[HSE] rhombohedral ordered CdTe0.25Se0.75 (#160): computed Eg (direct) = 0.91 eV, computed fundamental gap including spin–orbit effects = 0.62 eV, computed direct gap Eg,dir with spin-orbit coupling included = 0.62 eV
[HSE] tetragonal Cu1 Li5 O2 S1 (#123): computed Eg (direct) = 3.76 eV, computed fundamental gap including spin–orbit effects = 3.66 eV
[r²SCAN] trigonal Ge2 S14 Y6 Zn1 (#143): computed Eg (direct) = 2.43 eV
[HSE] tetragonal Sn1 Te4 Tl2 Zn1 (#121): computed Eg (direct) = 0.86 eV, computed fundamental gap including spin–orbit effects = 0.68 eV, computed direct gap Eg,dir with spin-orbit coupling included = 0.70 eV
[r²SCAN] rhombohedral Ba1 Cr2 Hg1 O8 (#148): computed Eg (direct) = 2.52 eV, computed fundamental gap including spin–orbit effects = 2.41 eV
[HSE] orthorhombic As2 O10 Sr1 V2 (#19): computed Eg (direct) = 2.94 eV
[HSE] tetragonal Co1 F6 Ga1 Li1 (#102): computed Eg (direct) = 5.29 eV
[HSE] rhombohedral Cs2 O12 Te3 Zr1 (#166): computed Eg (direct) = 3.99 eV, computed fundamental gap including spin–orbit effects = 3.52 eV, computed direct gap Eg,dir with spin-orbit coupling included = 4.00 eV
[GW (G0W0 from r2SCAN)] trigonal Ga1 Ge1 O3 (#162): computed Eg (direct) = 4.83 eV, quasi-particle pole strength at the valence band top = 0.79, quasiparticle weight at the conduction band minimum = 0.83, computed fundamental gap including spin–orbit effects = 4.76 eV, computed direct gap Eg,dir with spin-orbit coupling included = 4.83 eV
[HSE] C18H16FN (P-1): computed Eg (direct) = 4.08 eV, computed fundamental gap including spin–orbit effects = 4.08 eV
[r2SCAN+rVV10] tetragonal Ag3 Cl4 Na1 (#121): computed Eg (direct) = 2.18 eV
[HSE] monoclinic C16H6O8Zn2 (#15): computed Eg (direct) = 4.00 eV, computed fundamental gap including spin–orbit effects = 3.97 eV
[HSE] elpasolite Cs2NaYBr6 (Fm-3m): computed Eg (direct) = 5.45 eV, computed fundamental gap including spin–orbit effects = 5.33 eV, computed direct gap Eg,dir with spin-orbit coupling included = 5.33 eV
[HSE] Mn2I5Cl (Pm): computed Eg (direct) = 0.45 eV
[HSE] cubic Ba1 Fe1 H6 Na1 (#216): computed Eg (direct) = 3.18 eV
[HSE] Tl2Ag2US4 (C2/m): computed Eg (direct) = 2.08 eV
[r2SCAN+U] rhombohedral Bi1 F6 Mo1 (#148): computed Eg (direct) = 3.84 eV, computed fundamental gap including spin–orbit effects = 2.79 eV
[HSE] triclinic Ag2 B2 Fe1 O6 (#2): computed Eg (direct) = 0.74 eV
[HSE] GdCrON (Pca21): computed Eg (direct) = 1.78 eV
[HSE] tetragonal K2 O6 U1 W1 (#139): computed Eg (direct) = 1.31 eV
[HSE] tetragonal Bi1 N1 Te2 Th1 (#129): computed Eg (direct) = 0.87 eV, computed fundamental gap including spin–orbit effects = 0.00 eV
[HSE] triclinic MgCoCl4·8H2O (#2): computed Eg (direct) = 4.87 eV
[r²SCAN] tetragonal Ba1 K2 O4 Rh1 (#119): computed Eg (direct) = 1.26 eV
[HSE] Ca3Co2O6 (C2/c): computed Eg (direct) = 2.67 eV; vs experiment: Ca3Co2O6 (R-3c): band gap = 1.35 eV (film, UV-visible absorption)
[HSE] rhombohedral In3 Li3 O8 Pt1 (#166): computed Eg (direct) = 3.73 eV, computed fundamental gap including spin–orbit effects = 3.52 eV, computed direct gap Eg,dir with spin-orbit coupling included = 3.52 eV
[r2SCAN+rVV10] rhombohedral Ce1 Se8 Tl3 Y3 (#166): computed Eg (direct) = 0.27 eV, computed fundamental gap including spin–orbit effects = 0.20 eV
[r2SCAN+rVV10] monoclinic As2 O3 (#5): computed Eg (direct) = 4.14 eV; vs experiment: As2 O3 (monoclinic, P21/c): band gap = 4.0 eV
[HSE] orthorhombic Ba3 Ga1 Sb3 (#64): computed Eg (direct) = 0.66 eV, computed fundamental gap including spin–orbit effects = 0.46 eV, computed direct gap Eg,dir with spin-orbit coupling included = 0.46 eV
[HSE] hexagonal Ba1 O1 Te1 Zn1 (#186): computed Eg (direct) = 3.05 eV, computed fundamental gap including spin–orbit effects = 2.77 eV, computed direct gap Eg,dir with spin-orbit coupling included = 2.77 eV
[HSE] tetragonal F8 Fr1 Tc1 (#129): computed Eg (direct) = 2.61 eV, computed fundamental gap including spin–orbit effects = 2.22 eV, computed direct gap Eg,dir with spin-orbit coupling included = 2.22 eV
[HSE] tetragonal As2 Ca1 Hf1 O8 (#119): computed Eg (direct) = 5.70 eV, computed fundamental gap including spin–orbit effects = 5.70 eV, computed direct gap Eg,dir with spin-orbit coupling included = 5.70 eV
[HSE] orthorhombic Ba1 F4 K1 Li1 (#63): computed Eg (direct) = 8.87 eV, computed fundamental gap including spin–orbit effects = 8.87 eV